DFT results

Calculations on SrInAlTe2Se2 in Pnc2 with TASK yield a direction-averaged hole mass m_h (harmonic mean) of 0.884 m_e.
Calculations on AlB₃P₂As₂ in P3m1 (+1% equibiaxial strain in (0001)) with HSEsol yield a ΔE vs. the undeformed cell of 2.549 meV/atom and an avg. in-plane stress (+ = tension) of 2.900 GPa.
With DFT-HSE06, we obtain for Ru₃Al₂Si in Cmmm a bulk modulus B of 249 GPa.
With RS-DDH, we obtain for BaTiN₂ in I4̄2d a calculated E_g of 2.8 eV.
Calculations on RbAlO2 in I-42d with DFT-HSE06 yield a calculated min. direct gap of 5.607 eV.
Calculations on ordered Al₀.₂In₀.₄Ga₀.₄As in Cm with DFT-HSE06 yield a ΔH_f of -0.4 eV/atom.
With DFT-r2SCAN, we obtain for Ca3La4O9 in R32 (remark: doubtful) a direction-averaged hole mass m_h (harmonic mean) of 2.908 m_e.
With rev-vdW-DF2, we obtain for 1T-TaSe₂ in P3̄m1 (-2% strain applied along the [11̄00] axis) a volume per atom of 22 Å3/atom. In the lab, unstrained TaSe2 (P63/mmc) shows a volume of 21.75 Å³/atom (diffraction).
With SCAN, we obtain for MgPb₂SnSeS₃ in Pm an excess enthalpy over a mechanical mixture of P2/m MgPb₂SnS₄ and P2/m MgPb₂SnSe₄ of 1.373 meV/atom.
With PBEsol0, we obtain for ZnPbP2 in I-42d (on the lattice of ZnSnP2) a calculated min. direct gap of 1.289 eV.
Calculations on Sc2OS in R-3m with DFT-HSE06 (remark: doubtful: it includes the strain energy of another functional's geometry) yield a ΔH_f of -2.4 eV/atom.
Calculations on Ag₂HgGeTe₄ in I4̄ (-1.5% equibiaxial strain in (001)) with DFT-PBEsol yield a volume per atom of 31 Å3/atom.
Calculations on Hf₆Mn₃NiIr₂ in Immm with DFT-r2SCAN yield a ΔH_f of -0.5 eV/atom.
Calculations on WIr in P4/nmm with DFT (LDA) yield a volume per atom of 15 Å3/atom. As measured, WIr (Pmma) has a volume of 14.78 Å³/atom (diffraction).
With AFQMC, we obtain for SrAg₂Se₂ in P3̄m1 an atomisation energy per atom of 3.490 eV/atom.
Calculations on ordered Ge₀.₅Si₃.₅C in R3m (-3% equibiaxial strain in (0001)) with DFT-r2SCAN yield a D(E) averaged from about 0.2 eV below to about 0.2 eV above E_F of 0.122 states/eV per atom, a ΔE vs. the undeformed cell of 19.15 meV/atom and an avg. in-plane stress (+ = tension) of -6.078 GPa.